Simulation summary

We ran WC on GeSi2O6 (C2) and found that its computed band gap Eg is 4.83 eV.
We ran HSE06@PBE on Li2GeO3(100) surface (Cmc2_1) (d_slab = 14.4 Å) and found that its computed band gap Eg is 5.56 eV. In the lab, bulk Li2GeO3 (Cmc21) shows an optical gap of 6.0 eV.
When thortveitite-type Mn2P2O7 (C2/m) is calculated with HSE03, the computed band gap Eg is 4.20 eV.
We ran PBE0@PBE on In2SiGeO7 (Cm) and found that its computed band gap Eg is 5.01 eV.
We ran PBE on the (001) surface of CoCu (P2/m) (18.2 Å film) and found that its computed band gap Eg is 0.00 eV.
We ran MS2 on LaEuV2O8 (I-4m2) and found that its computed band gap Eg is 0.00 eV.
We ran HSE06 on an ultrathin sheet of BiSbTe3 (R3m) (layer count 1) and found that its computed band gap Eg is 1.22 eV.
When body-centered cubic Sr(110) surface (d_slab = 6.6 Å) is calculated with PW91, the computed band gap Eg is 0.00 eV. In the lab, bulk Sr (fcc, Fm-3m) shows a band gap of 0 eV (a metal, no gap).
We ran PBEsol on SnMnCu2(100) surface (Ama2) (d_slab = 4.3 Å) (remark: not the ground state) and found that its computed band gap Eg is 0.00 eV.
When a (001) film of RbBr (about 10 Å thick, with Cs for the outermost Rb) is calculated with rSCAN, the computed band gap Eg is 4.88 eV.
We ran r2SCAN on AlIn2AsSb2(010) surface (Imm2) (d_slab = 19.8 Å) and found that its computed band gap Eg is 0.68 eV.
We ran r2SCAN on ScYLa2O6 (Pm) and found that its computed band gap Eg is 3.87 eV.
When an ultrathin sheet of Sn3PbO4 (Amm2) (2-layer) is calculated with HSE06@PBE, the computed band gap Eg is 1.76 eV.
We ran PBE on TeSe (C2) and found that its computed band gap Eg is 0.43 eV. When Se0.5Te0.5 (alloy, P3121) is measured, the optical gap is 0.75 eV (approximate, nominal composition, optical absorption).
We ran PBE+D3(BJ) on Bi2Te2S (R3m) and found that its computed band gap Eg is 0.60 eV. Experiment gives Bi2Te2S (R-3m) a band gap of 0.22 eV (polycrystal, from the Seebeck coefficient against temperature).
When Ca2AsP5 (Cm) is calculated with LDA, the computed band gap Eg is 0.00 eV.
We ran HSEsol on zinc-blende CuBr and found that its computed band gap Eg is 2.10 eV. In experiments on it, the band gap is 2.94 eV (298 K).
When AlSc5N6(100) surface (C2/m) (d_slab = 9.4 Å) is calculated with PBE, the computed band gap Eg is 0.65 eV.
When InN is calculated with HSE06, the computed band gap Eg is 0.60 eV. Measurements on it find a band gap of 0.7 eV (photoluminescence).
When a (001) film of AgCu (about 9 Å thick) is calculated with LDA, the computed band gap Eg is 0.00 eV.
We ran LDA on SiC3 (Cm) and found that its computed band gap Eg is 1.45 eV.
We ran PBE0@PBE on SnHfO4 (Pmma) and found that its computed band gap Eg is 5.44 eV.
We ran PBE0@PBE on ZnLi2Si2O6 (P2) and found that its computed band gap Eg is 6.61 eV.
We ran PBE on ZrNa4CO6(100) surface (C2) (d_slab = 9.3 Å) and found that its computed band gap Eg is 2.84 eV.
We ran HSE06@PBE on YLaO3 (P-3m1) and found that its computed band gap Eg is 5.67 eV.
When Al3As2P (Cc) is calculated with optB88-vdW, the computed band gap Eg is 1.58 eV.
We ran PBE on SiGe(11-20) surface (P-3m1) (H-terminated 9.9 Å slab) and found that its computed band gap Eg is 1.12 eV. Experimentally, Si0.5Ge0.5 (alloy, amorphous) has an optical gap of 1.43 eV (film, hydrogenated a-Si,Ge:H, about 50 at.% Ge, magnetron sputtered, Tauc plot).
When VWSi4 (C2/m) is calculated with PBEsol, the computed band gap Eg is 0.00 eV.
We ran r2SCAN on In2NP (R3m) and found that its computed band gap Eg is 0.00 eV.
When Mo2CSi(100) surface (Pmn2_1) (d_slab = 7.5 Å) is calculated with PBEsol, the computed band gap Eg is 0.00 eV.
We ran BLYP on L10 CuNi(110) surface (P4/mmm) (d_slab = 14.2 Å) and found that its computed band gap Eg is 0.00 eV.
When NbSnS2Se2 (Pmm2) is calculated with PBE+D3(BJ), the computed band gap Eg is 0.00 eV.